DFT results

MgScHf [P4/nmm], (1 0 0)-oriented surface, thickness t = 6.3 Å | GGA-PBEsol (remark: doubtful) | electronic DOS in a window of about ±0.2 eV centered on the Fermi energy: 1.390 states/eV per atom
Y₆GaSn₂ [P6̄2m] | r2SCAN+SOC | electronic DOS in a window of about ±0.2 eV centered on the Fermi energy: 1.349 states/eV per atom
Ti3V2N4 [C2/m], (001) surface, 12.4 Å film | HSE12s | electronic DOS in a window of about ±0.2 eV centered on the Fermi energy: 0.299 states/eV per atom
BaPtSi3 [I4mm] | DFT-LDA | electronic DOS in a window of about ±0.2 eV centered on the Fermi energy: 0.345 states/eV per atom
Ti₂NbAl₃ [Cmmm] | MS-PBEl | electronic DOS in a window of about ±0.2 eV centered on the Fermi energy: 0.633 states/eV per atom
Fe6Ga [R-3m], (0001) surface, 5.7 Å film | HISS (remark: doubtful: the cells may be in different spin or electronic states, so their differences needn't come from the stated change) | electronic DOS in a window of about ±0.2 eV centered on the Fermi energy: 0.260 states/eV per atom | spin polarisation near the Fermi level: 6.96 % | maximum local spin moment: 3.394 μ_B
YAu₄ [C2/m], (0 0 1)-oriented surface, thickness t = 9.4 Å | HISS | electronic DOS in a window of about ±0.2 eV centered on the Fermi energy: 0.294 states/eV per atom
W4Mo5 [I4/mmm], (110) surface, 6.7 Å film | GGA-PBEsol | electronic DOS in a window of about ±0.2 eV centered on the Fermi energy: 0.882 states/eV per atom
manganese (Mn) [P6₃/mmc] | r²SCAN | electronic DOS in a window of about ±0.2 eV centered on the Fermi energy: 1.234 states/eV per atom
Co₅PdNi₆ [Cmmm], (0 1 0)-oriented surface, thickness t = 5.2 Å | GGA-PBEsol | electronic DOS in a window of about ±0.2 eV centered on the Fermi energy: 1.610 states/eV per atom | spin polarisation near the Fermi level: -78.46 % | maximum local spin moment: 2.031 μ_B
Fe₃AlGe [R3̄m], (101̄1)-oriented surface, thickness t = 8.4 Å | HISS | electronic DOS in a window of about ±0.2 eV centered on the Fermi energy: 0.221 states/eV per atom | spin polarisation near the Fermi level: 42.18 % | maximum local spin moment: 2.943 μ_B
Sc₃Ir₂Ga₄, (001) surface slab, around 14 Å in thickness, indices relative to the ordered structure's axes, outermost Ga exchanged for Al | HSE | electronic DOS in a window of about ±0.2 eV centered on the Fermi energy: 0.415 states/eV per atom
Hf₂Fe₃Sn [P6₃/mmc], (101̄0)-oriented surface, thickness t = 8.8 Å | r2SCAN+SOC | electronic DOS in a window of about ±0.2 eV centered on the Fermi energy: 0.619 states/eV per atom | maximum local spin moment: 2.833 μ_B | max. abs. orbital moment on a single atom: 0.070 μ_B
CsCl-type VRu, (1 1 0)-oriented surface, thickness t = 4.2 Å | r2SCAN+SOC | electronic DOS in a window of about ±0.2 eV centered on the Fermi energy: 0.983 states/eV per atom
η-manganese(II) nitride [I4/mmm] | GGA-PBEsol (remark: not the ground state) | electronic DOS in a window of about ±0.2 eV centered on the Fermi energy: 0.709 states/eV per atom | spin polarisation near the Fermi level: -30.08 % | maximum local spin moment: 2.446 μ_B [expt.: ordered moment 3.4 μB (for Mn, 11 K, neutron powder diffraction)]
NbCo2Al3 [P4/mmm], (110) surface, 6.0 Å film | r²SCAN | electronic DOS in a window of about ±0.2 eV centered on the Fermi energy: 0.863 states/eV per atom